Computed values

Crystal & Space group & Functional & Remark & Result & lab value \\
\hline
Al2 Ca1 S2 Se2 & #66 & HSE06 & - & theoretical VBM–CBM gap 4.31 eV & - \\
Au1 Ir2 La5 & #140 & r2SCAN & - & density of states at the Fermi energy including spin-orbit interaction 1.14 per eV per atom & - \\
Ga1 Pt2 Ti1 Zn2 & #26 & r2SCAN & - & reflectance at 450 nm 54 %; reflectance at 550 nm 53 %; reflectance at 633 nm 51 %; reflectance at 650 nm 52 % & - \\
C10H24Br2GeP2 & #15 & r2SCAN+rVV10 & - & formation energy from the elements -0.22 eV/atom & - \\
Cl1 N1 Zn2 & #33 & r2SCAN & - & conduction-band density-of-states effective mass 0.28 m_0; NC (300 K) 3.8e+18 per cm³; energy distance from the lowest conduction band to the next 1.87 eV; mh* 1.7 m_0; valence-band density-of-states effective mass 2.8 m_0; effective DOS Nv (T = 300 K) 1.1e+20 per cm³ & - \\
In1 S6 Sm3 & #58 & r2SCAN & - & formation energy from the elements -2.01 eV/atom & - \\
Al1 Dy2 Ge2 & #127 & r2SCAN & - & atomic volume 20.8 Å^3/atom & volume 21.14 Å³/atom (295 K, diffraction) \\
DyCrO4 (dysprosium chromate) & #98 & HSE06 & 4f levels left out & theoretical VBM–CBM gap 1.98 eV & - \\
Al1 Hf1 Ru2 & #123 & r2SCAN & - & ⟨q_Bader⟩(Ru) -1.70 e; ⟨q_Bader⟩(Hf) 1.59 e; ⟨q_Bader⟩(Al) 1.80 e & - \\
Ga6 La1 Mg2 & #191 & r2SCAN & - & ε2^inter(0.5 eV) 49; ε2^inter(0.75 eV) 28; ε2^inter(1 eV) 24; ε2^inter(1.25 eV) 30; ε2^inter(1.5 eV) 24; ε2^inter(2 eV) 28 & - \\
Cs1 F6 Pt1 & #166 & r2SCAN & - & magnetization M 0.12 Bohr magnetons per atom & - \\
In3SeCl7 & P3m1 & r2SCAN with spin–orbit coupling & - & energy separation of the spin-split valence bands 37 meV; SOC-induced conduction-band spin splitting 0.00 meV; conduction-band spin-splitting coefficient α 0.10 eV Å & - \\